Calculations on ScVSi2 (Pmma) with MACE-MPA-0 (machine-learned potential) (remark: without LO-TO splitting) yield a highest Γ-point phonon frequency of 353 cm⁻¹.
As measured, unstrained SiC (3C (zinc blende), F-43m) has a highest zone-centre phonon of 797.5 cm⁻¹ (292 K, FTIR reflectance). With PET-OMat-S (machine-learned potential), we obtain for wurtzite SiC ((0001) plane strained biaxially by -0.75%) (remark: without LO-TO splitting) a highest Γ-point phonon frequency of 814 cm⁻¹.
With PET-MAD-S 1.6 (machine-learned potential), we obtain for ordered W0.75Mo0.25Se3 (P4mm, no. 99) (remark: doubtful: it relaxed to a cell whose proportions differ from the given one's by over 8%; without LO-TO splitting) a highest Γ-point phonon frequency of 348 cm⁻¹.
With MACE-MPA-0 (machine-learned potential), we obtain for ordered PtS1.25Se0.75 (Cm, no. 8) (remark: without LO-TO splitting) a highest Γ-point phonon frequency of 325 cm⁻¹.
Calculations on Na3Cl2I (P-6m2, no. 187) with MACE-MPA-0+D3(BJ) (machine-learned potential) (remark: without LO-TO splitting) yield a highest Γ-point phonon frequency of 243 cm⁻¹.
Calculations on BiTeCl (P63mc, no. 186) (uniaxial strain ε = -0.75% along [0001]) with r²SCAN+D3(BJ) (remark: without LO-TO splitting) yield a highest Γ-point phonon frequency of 196 cm⁻¹.
With PBE, we obtain for Ta2O5 (tantalum oxide) (Cmmm, no. 65) ((100) plane strained biaxially by -2%) (remark: without LO-TO splitting) a highest Γ-point phonon frequency of 869 cm⁻¹.
Calculations on ordered Sn0.5Si0.5O2 (Cc, no. 9) with MACE-MPA-0+D3(BJ) (machine-learned potential) (remark: without LO-TO splitting) yield a highest Γ-point phonon frequency of 1078 cm⁻¹.
Experimentally, AlN (F-43m) has a highest zone-centre phonon of 646 cm⁻¹ (film, infrared spectroscopic ellipsometry). With PET-MAD-S 1.6 (machine-learned potential), we obtain for wurtzite AlN (P63mc) (+2% uniaxial strain along [11-20], other dimensions held) (remark: without LO-TO splitting) a highest Γ-point phonon frequency of 721 cm⁻¹.
Calculations on GaBP2 (P-4m2, no. 115) with PBE (remark: without LO-TO splitting) yield a highest Γ-point phonon frequency of 664 cm⁻¹.
Experiment gives unstrained C (diamond, Fd-3m) a highest zone-centre phonon of 1332 cm⁻¹ (single crystal, T2g, Raman). Calculations on C (R-3m, no. 166) ((0001) plane strained biaxially by +1.6%) with GFN1-xTB (tight binding) (remark: without LO-TO splitting) yield a highest Γ-point phonon frequency of 1405 cm⁻¹.
Calculations on a two-dimensional crystal of TiGePTe2 (under an in-plane biaxial strain of +2%) with PBEsol (remark: without LO-TO splitting) yield a highest Γ-point phonon frequency of 284 cm⁻¹.
In experiments on unstrained MoP (P-6m2), the highest zone-centre phonon is 409 cm⁻¹ (single crystal, Raman at room temperature). Calculations on hexagonal MoP (under uniaxial strain of -3% in the [11-20] direction, other dimensions fixed) with MACE-MPA-0 (machine-learned potential) (remark: without LO-TO splitting) yield a highest Γ-point phonon frequency of 238 cm⁻¹.
Calculations on ordered Si0.5Sn0.5 (Fm-3m, no. 225) with WC (remark: without LO-TO splitting) yield a highest Γ-point phonon frequency of 197 cm⁻¹.
Calculations on Pb3S2Se (P-3m1) with LDA (remark: without LO-TO splitting) yield a highest Γ-point phonon frequency of 235 cm⁻¹.
Calculations on BaSnS2 (barium tin sulfide) (P21/c, no. 14) with r²SCAN (remark: without LO-TO splitting) yield a highest Γ-point phonon frequency of 291 cm⁻¹.
Calculations on the Hf-Ta compound HfTa (P4/mmm, no. 123) (keeping the NbTa lattice) with MACE-MPA-0 (machine-learned potential) (remark: without LO-TO splitting) yield a highest Γ-point phonon frequency of 111 cm⁻¹.
With PET-OMat-S (machine-learned potential), we obtain for a two-dimensional crystal of SnSe2 (tin selenide) (εyy = +2.4%, other strain components zero, y in-plane and ⊥ shortest lattice vector) (remark: without LO-TO splitting) a highest Γ-point phonon frequency of 245 cm⁻¹.
With PET-OMat-S (machine-learned potential), we obtain for ScBiFe2O6 (scandium bismuth iron oxide) (R3, no. 146) (remark: without LO-TO splitting) a highest Γ-point phonon frequency of 609 cm⁻¹.
Calculations on cubic perovskite TlGeI3 with LDA (remark: without LO-TO splitting) yield a highest Γ-point phonon frequency of 112 cm⁻¹.
With PET-OMat-S (machine-learned potential), we obtain for SnCd2Zn3O6 (tin cadmium zinc oxide) (P3m1, no. 156) (remark: without LO-TO splitting) a highest Γ-point phonon frequency of 522 cm⁻¹.
With MACE-MPA-0 (machine-learned potential), we obtain for TiRh2Al (P4/mmm) (remark: without LO-TO splitting) a highest Γ-point phonon frequency of 289 cm⁻¹.
Calculations on rock-salt BaTe (Fm-3m, no. 225) with PET-MAD-S 1.6+D3(BJ) (machine-learned potential) (remark: without LO-TO splitting) yield a highest Γ-point phonon frequency of 101 cm⁻¹.
With r²SCAN, we obtain for ThGa2 (I41/amd) (+1.6% biaxial strain in the (001) plane, other dimensions held) (remark: without LO-TO splitting) a highest Γ-point phonon frequency of 257 cm⁻¹.